DFT results

At the DFT (r2SCAN) level, CoPtF6 in R-3 shows an average volume per atom of 12.3 Å3/atom. Experimentally, it has a volume of 12.46 Å³/atom (diffraction).
According to r²SCAN+rVV10, HfZrS$_2$Te$_2$ in P$\bar{3}$m1 (+1.5% (0001) biaxial strain) has an average volume per atom of 27.0 Å3/atom.
According to PBEsol+D3, Sr2Sb2O2S3 in C2/m has an average volume per atom of 20.9 Å3/atom.
According to r²SCAN+D3(BJ), Ga$_2$Se$_2$S in Cm has an average volume per atom of 22.2 Å3/atom.
According to vdW-DF3-opt2, In5AlAs3P3 in P3m1 has an average volume per atom of 26.4 Å3/atom.
At the DFT (r2SCAN) level, Zn$_4$SeTe$_3$ in I$\bar{4}$2m shows an average volume per atom of 27.0 Å3/atom.
According to WC, MgLa$_2$N$_2$ in Fmmm has an average volume per atom of 19.2 Å3/atom.
According to PET-OMAD-S (machine-learned potential), BaPdZn$_2$ in R$\bar{3}$m (+1.2% (0001) biaxial strain) has an average volume per atom of 23.7 Å3/atom.
According to HSE06+D3, IBrCl$_2$ in P$\bar{1}$ (at p = 4 GPa) has an average volume per atom of 26.7 Å3/atom.
At the DFT (r2SCAN) level, RbInS$_2$ in I$\bar{4}$m2 shows an average volume per atom of 27.6 Å3/atom. In experiments on RbInS2 (C2/c), the volume is 29.33 Å³/atom (diffraction).
At the hybrid DFT (HSE06) level, tantalum phosphide in I4$_1$md (-0.8% (001) biaxial strain) shows an average volume per atom of 15.4 Å3/atom.
According to SevenNet-l3i5 (machine-learned potential), ordered TaW0.5Mo0.5P2 in #187 has an average volume per atom of 15.4 Å3/atom.
At the SevenNet-l3i5 (machine-learned potential) level, AlB$_2$P$_2$As in I$\bar{4}$m2 (+2% (001) biaxial strain) shows an average volume per atom of 15.0 Å3/atom.
According to CHGNet 0.3.0 (machine-learned potential), B2AsP in P-4m2 (1 + 1 superlattice) has an average volume per atom of 12.7 Å3/atom.
According to PET-OMat-S (machine-learned potential), NaCaLuH$_6$ in P$\bar{6}$ (at p = 5 GPa) has an average volume per atom of 10.0 Å3/atom.
According to DFT-PBEsol, anatase-type tin dioxide has an average volume per atom of 13.8 Å3/atom. Experiment gives SnO2 (P42/mnm) a volume of 11.92 Å³/atom (diffraction).
According to r²SCAN+rVV10, PtPd$_2$ in Cmcm has an average volume per atom of 14.8 Å3/atom.
At the r²SCAN+D3(BJ) level, SnGeSe4 in C2/m (+1.5% biaxial strain in the (100) plane) shows an average volume per atom of 25.0 Å3/atom.
At the DFT (r2SCAN) level, Cs2Li4Br5Cl in I-42m shows an average volume per atom of 29.2 Å3/atom.
According to DFT-PBEsol, CsPN$_2$ in Fd$\bar{3}$m has an average volume per atom of 13.7 Å3/atom.
According to DFT (r2SCAN), Ca2Au3Si in R-3m has an average volume per atom of 20.0 Å3/atom.
At the HISS level, Mg$_2$ScWS$_6$ in R3 shows an average volume per atom of 19.5 Å3/atom.
At the PET-OMAD-S (machine-learned potential) level, In$_5$P$_2$As$_3$ in I$\bar{4}$m2 shows an average volume per atom of 27.1 Å3/atom.
According to DFT-PBEsol, Sn$_3$C$_2$Ge in Imm2 has an average volume per atom of 19.4 Å3/atom.
According to HISS, MgAg5 in F-43m has an average volume per atom of 19.4 Å3/atom.
According to PET-OMAD-S (machine-learned potential), BaSr$_5$Si$_2$O$_{10}$ in Fmm2 has an average volume per atom of 14.5 Å3/atom.
At the DFT-PBEsol level, GaAl$_3$N$_4$ in P3m1 (uniaxial strain ∥ [0001]: +1.2%) shows an average volume per atom of 10.8 Å3/atom.
At the DFT (r2SCAN) level, Pb2SiS4 in P21/m shows an average volume per atom of 25.0 Å3/atom. In experiments on Pb2SiS4 (P21/c), the volume is 24.43 Å³/atom (diffraction).
According to DFT (r2SCAN), Ni2PtPd in P4/mmm has an average volume per atom of 13.0 Å3/atom.
At the DFT (r2SCAN) level, TiRu$_2$PtAl$_2$ in Cmmm shows an average volume per atom of 13.9 Å3/atom.
At the PET-OMat-S (machine-learned potential) level, TiMo$_2$Zr$_6$N$_3$ in C2/m shows an average volume per atom of 16.8 Å3/atom.
At the TM level, germanium disulfide in I$\bar{4}$2d shows an average volume per atom of 22.9 Å3/atom. When it is measured, the volume is 22.88 Å³/atom (diffraction).